Calculations on Rh substituting for Zn in Ag2ZnSiO4 [Pc] (1 in 4) with HSE yield a unit cell dimension a of 5.506 angstrom, a b-axis length of 5.597 angstrom, a lattice constant c of 8.832 angstrom, an average nearest-neighbor distance at the 4-coordinate dopant site of 2.124 angstrom and a ΔV/V (per-atom volumes) of 1.643 %. Calculations on a (100)-cut slab of Ta₂WB₂ (thickness ≈ 12 Å, indices referred to the ordered cell) with GGA-PBEsol yield a DOS within ~0.2 eV of E_F of 0.472 states/eV per atom. Calculations on a Sn atom occupying an Al lattice site in delafossite silver aluminium oxide [No. 166] (sublattice concentration 1/7) with r²SCAN yield a theoretical widest DOS gap near the Fermi level E_F of 1.396 eV and a theoretical gap between the highest occupied and lowest unoccupied levels of 0.000 eV. In experiments on undoped AgAlO2 (R-3m), the optical gap is 3.6 eV (powder, diffuse reflectance). Calculations on a (100)-cut slab of Ba₃Pd₇In₂ (thickness ≈ 14 Å, indices referred to the ordered cell) with r²SCAN (remark: doubtful: a label or description may not fit the structure that was computed) yield an E_vac − E_F of 3.32 eV.